Crystal & Space group & Case & Functional & Remark & Result & measured \\
\hline
TlReO4 & I41/a & - & DFT-r2SCAN & - & mean atomic volume 18.2 A^3/atom & TlReO4 (P21/c): volume = 18.22 Å³/atom (diffraction) \\
monoclinic CuNpTe2 & P21/c, #14 & - & DFT-PBEsol & - & Hubbard-I promotion energy of an f electron into empty conduction states 2.0 eV & - \\
orthorhombic Mg2CdSe3 & Cmc21, #36 & - & r2SCAN+rVV10 & - & net magnetic moment μ 0.00 μB/atom & - \\
SrPd3Zn2 & P6/mmm & - & r2SCAN, from the Fermi surface & - & ⟨ħω_p⟩ 5.23 eV & - \\
cubic Y4SbTe3 & Pm-3m, #221 & - & r2SCAN+rVV10, with independent particles & - & k (film, λ = 365 nm) 1.16; n (film, λ = 365 nm) 2.60 & - \\
BaSrMgSb2 & Cmc21 & - & QSGW with the vertex & - & Eg (QSGW with vertex corrections) 1.44 eV; minimum direct band gap from QSGW with vertex corrections 1.67 eV & - \\
orthorhombic Nb2Pd3Se8 & Pbam, #55 & - & AMSET without the carriers' screening of phonons (r2SCAN's bands fitted to HSE06's, with spin-orbit coupling) & - & μh (AMSET, 300 K) 37 cm²/Vs; AMSET-calculated p-type power factor maximized over carrier concentration at 300 K 14.2 μW/(cm K²); S (AMSET, p = 10¹⁹ cm⁻³, T = 300 K) 419 μV/K; dimensionless figure of merit at 300 K, optimized over hole concentration, for an assumed phonon thermal conductivity 0.36; hole drift mobility along the second-best axis at T = 300 K from AMSET 36 cm²/Vs; 1/τ_POP (holes, pure crystal, 300 K) 26.6 per ps & - \\
Ba3Sc(CO3)F7 & Pnma & no spin & HSE06+D3 & - & heat of formation -3.61 eV per atom & - \\
monoclinic Mg2NbN3 & C2/c, #15 & - & r2SCAN's bands fitted to HSE06's (with spin-orbit coupling) & - & Eg used (HSE06+SOC) 2.31 eV & - \\
monoclinic HfVO4 & P2/c, #13 & - & Slack's formula on r2SCAN+U's elastic constants & - & lattice thermal conductivity at 300 K from the Slack model 10.03 W/(m·K) & - \\
BiGeTe3 & P-31m & - & r2SCAN+rVV10 & - & maximum acousto-optical figure of merit n⁶p²/(ρv³) for longitudinal sound waves 9824 10⁻¹⁵ s³/kg; highest value of the Brillouin figure n⁷p²/(ρv) 44278.8 10⁻⁹ m² s/kg; pressure coefficient of the mean refractive index 254.22 10⁻³ per GPa; maximum stress-optic coefficient 285.89 per TPa & - \\
Ruddlesden–Popper Sr3Ti2O7 & - & - & the Bethe-Salpeter equation (on r2SCAN's bands) & - & lowest singlet exciton binding energy from the Bethe–Salpeter equation 0.330 eV; singlet–triplet exchange splitting of the lowest exciton 11.1 meV; first bright exciton's oscillator strength in its most strongly absorbed polarisation 0.5 per nm³; total oscillator strength f_tot of the first bright exciton 0.34 per nm³; offset above S1 of the lowest singlet exciton that is not optically dark 2 meV; E(first bright exciton) − E(S1) 2 meV & - \\
Ba2ZnGe2O7 & P-421m & - & DFT-r2SCAN & - & heat of formation -2.38 eV per atom & - \\
27R-SiC & R3m, #160 & - & DFT-HSE06 & - & theoretical energy band gap 2.92 eV & SiC (2H, P63mc): band gap = 3.35 eV (indirect) \\
Mg4ZnS5 & R3m & - & Boltzmann equation in r2SCAN+rVV10 & - & coherence fraction κC/(κP + κC) at 300 K from r2SCAN BTE calculations 1.38 %; ratio of maximum to minimum directional lattice thermal conductivity at 300 K from the Boltzmann transport equation with the r2SCAN functional 1.91; lowest directional κL at 300 K (r2SCAN, phonon BTE) 10.64 W/(m·K); average frequency-normalised phonon linewidth at 300 K (Boltzmann transport, r2SCAN) 0.92 %; κl,avg (300 K, phonon BTE, r2SCAN) 17.08 W/(m·K); mean phonon thermal conductivity κph at 300 K and 20 nm grain size calculated using r2SCAN with van der Waals corrections 5.21 W/(m·K) & - \\
triclinic SrNb4VO12 & P1, #1 & - & r2SCAN+U & - & theoretical energy band gap 0.59 eV & - \\
monoclinic Cd3Te2Se & Cc, #9 & temperature: 600, bands: hse06, carriers: holes, doping: 19 & perturbation theory (r2SCAN) & - & electronic contribution to the dielectric constant as entered in AMSET 7.2 & - \\
Lu4Ru7Ge6 & Im-3m & - & DFT-r2SCAN & - & net magnetic moment μ 0.00 μB/atom & - \\
monoclinic CeTe2I2 & C2/m, #12 & - & r2SCAN+rVV10 & - & rigidity modulus 7 GPa; modulus of elasticity in tension 16 GPa & - \\
(210) tetragonal Nb3P surface & P42/n, #86 & - & DFT-r2SCAN & - & WF 3.56 eV & - \\
tetragonal K2VF5 & P4/mmm, #123 & - & HSE06 with independent particles, at long wavelengths & - & static birefringence Δn (HSE06, IPA) 0.029; HSE06 independent-particle refractive index in the long-wavelength limit 1.40 & - \\
hexagonal Pr2AgSi3 & P6/mmm, #191 & - & DFT-r2SCAN & - & rigidity modulus 63 GPa; modulus of elasticity in tension 155 GPa & - \\
monoclinic CsO3 & P21/c, #14 & - & DFT-HSE06 & the magnetic order is undecided & largest atomic magnetic moment 0.30 Bohr magnetons; μ0M 0.00 T; energy by which FM order is favored over the best competing order 0.0 meV per magnetic atom & - \\
tetragonal Sc4TiN5 & I4/mmm, #139 & - & phonons alone in PBEsol, at 300 K & - & electron λ_mfp(300 K) 11.3 nm & - \\
HgZn2Se3 & Cc & - & r2SCAN, static, by perturbation theory & - & maximum static SHG coefficient for parallel polarizations 76.79 pm/V; powder-averaged static SHG coefficient 54.48 pm/V & - \\
chalcopyrite AgInS2 & I-42d, #122 & temperature: 600, bands: hse06, doping: 19 & r2SCAN's bands fitted to HSE06's (with spin-orbit coupling) & - & HSE06+SOC band gap of the bands used (negative for band overlap) 1.49 eV & - \\
trigonal LiPrAg2P2 & P-3m1, #164 & - & r2SCAN+rVV10 & - & heat of formation -0.77 eV per atom & - \\
trigonal BaSi2 & - & - & DFT-r2SCAN & - & ρ(300 K) for 8 nm × 8 nm wire (r2SCAN, SOC-corrected where applicable) 57.1 μΩ·cm; electron transport relaxation time τtr at 300 K (Drude model, r2SCAN, incl. any SOC correction) 12.8 fs; phonon-limited resistivity at 77 K from the Ziman formula (r2SCAN, including any spin-orbit correction) 3.97 μΩ·cm; plasma energy ħω_p calculated with r2SCAN, including any SOC shift 3.45 eV; temperature coefficient of the phonon-limited resistivity at 300 K (r2SCAN, with any spin-orbit correction) 0.387 % per K; ρ_max/ρ_min over directions (r2SCAN, SOC-corrected where applicable) 1.75 & - \\
PtTe2 & P-3m1 & - & r2SCAN+D4, with independent particles & - & k (film, λ = 365 nm) 2.61; n (film, λ = 365 nm) 1.50 & - \\
CuPt-ordered GaAlAs2 & - & - & DFT-r2SCAN & - & r2SCAN electronic dielectric constant 9.80 & - \\
Zn2MoO4(SO3) & P21 & - & DFT-HSE06 & - & theoretical energy band gap 5.03 eV & - \\
chalcopyrite BeGeAs2 & - & - & Boltzmann equation in r2SCAN & - & coherence fraction κC/(κP + κC) at 300 K from r2SCAN BTE calculations 0.30 %; ratio of maximum to minimum directional lattice thermal conductivity at 300 K from the Boltzmann transport equation with the r2SCAN functional 1.02; lowest directional κL at 300 K (r2SCAN, phonon BTE) 45.25 W/(m·K); average frequency-normalised phonon linewidth at 300 K (Boltzmann transport, r2SCAN) 0.24 %; average κL (r2SCAN, 300 K) 46.0 W/(m·K) & - \\